Calculated properties

rutile-type ZrO<sub>2</sub> (#136)
functional: RPBE
computed band gap: 3.5 eV
measured: ZrO2 (phase not stated): band gap 5.8 eV

cristobalite-like GeSe2 (I-42d), -2.4% uniaxial strain along [100], other dimensions held
functional: DFT (PBEsol)
computed band gap: 1.2 eV
measured: unstrained GeSe2 (amorphous): optical gap 2.1 eV (298 K)

η-AuSn<sub>4</sub> (#68)
functional: PBE+D3(BJ)
computed band gap: 0.0 eV

Hg<sub>4</sub>SSe<sub>2</sub>Te (#156)
functional: DFT-LDA
computed band gap: 0.0 eV

tungsten molybdenum selenide WMoSe<sub>4</sub> (#164), under uniaxial strain of -1.5% in the [11-20] direction, other dimensions fixed
functional: GFN1-xTB (tight binding)
computed band gap: 1.0 eV
measured: Mo0.5W0.5Se2 (monolayer, P63/mmc): optical gap 1.65 eV (monolayer, 12 K, photoluminescence)

magnesium zinc telluride MgZn<sub>3</sub>Te<sub>4</sub> (#38), biaxially strained by -0.75% in the (001) plane
functional: HSE06 hybrid DFT
computed band gap: 2.2 eV
measured: unstrained MgZn3Te4 (alloy, F-43m): band gap 2.4 eV (UV-vis-NIR transmittance)

BiSeI (#62)
functional: DFT (PBE)
computed band gap: 1.4 eV
measured: band gap 1.32 eV (SbSI type)

magnesium zinc sulfide Mg<sub>3</sub>Zn<sub>2</sub>S<sub>5</sub> (#71), -3% uniaxial strain parallel to [010]
functional: HSE06@PBE
computed band gap: 2.2 eV

In<sub>2</sub>SeS (#6)
functional: HSE06 hybrid DFT
computed band gap: 1.5 eV

cubic SrSnO<sub>3</sub>
functional: PBE0
computed band gap: 3.9 eV
measured: SrSnO3 (orthorhombic, Pnma): optical gap 3.88 eV (powder, UV-Vis reflectance)

WNbTe4, sheet, +2% biaxial strain in its plane
functional: DFT (PBE)
computed band gap: 0.0 eV

yttrium nickel iodide Y<sub>6</sub>NiI<sub>10</sub> (#2), +1.5% uniaxial strain parallel to [001]
functional: DFT-LDA
computed band gap: 0.3 eV

actinium chloride AcCl<sub>3</sub> (#176)
functional: HSE06 hybrid DFT
computed band gap: 6.4 eV

intermetallic Au<sub>3</sub>La (#225)
functional: WC
computed band gap: 0.0 eV

Cr3AlB4 (Pmmm), +1.5% uniaxial strain along [010]
functional: DFT (PBEsol)
computed band gap: 0.0 eV

palladium niobium selenide Pd<sub>3</sub>Nb<sub>2</sub>Se<sub>8</sub> (#55), -3.6% uniaxial strain parallel to [100]
functional: HSE06@PBE
remark: doubtful: the k-points may have missed a band edge, or a crossing of bands
computed band gap: 0.9 eV

BiTe (P-3m1), +2.4% biaxial strain in the (0001) plane, other dimensions held
functional: PBE+D3(BJ)
computed band gap: 0.0 eV

hafnium titanium chloride HfTiCl<sub>8</sub> (#3), +3% uniaxial strain parallel to [001]
functional: optB88-vdW
computed band gap: 2.2 eV

beta-erbium dihydride (Fm-3m)
functional: DFT (PBEsol)
computed band gap: 0.0 eV

CuAu-type CuInS<sub>2</sub>, -2% uniaxial strain parallel to [100]
functional: DFT (PBE)
computed band gap: 0.0 eV
measured: unstrained CuInS2 (chalcopyrite, I-42d): band gap 1.53 eV (300 K)

lanthanum nickel tin oxide La<sub>2</sub>NiSnO<sub>6</sub> (#14), NM calculation
functional: DFT (PBE)
computed band gap: 0.0 eV

CaWO4 (I41/a), at 6 GPa
functional: DFT (PBE)
computed band gap: 4.1 eV

AsCl3 (P212121), -1% uniaxial strain along [001]
functional: HSE06@PBE
computed band gap: 4.9 eV

lanthanum bismuth oxide LaBi<sub>3</sub>O<sub>8</sub> (#8), under biaxial strain of +4.5% in the (100) plane, other dimensions fixed
functional: DFT (PBEsol)
computed band gap: 0.7 eV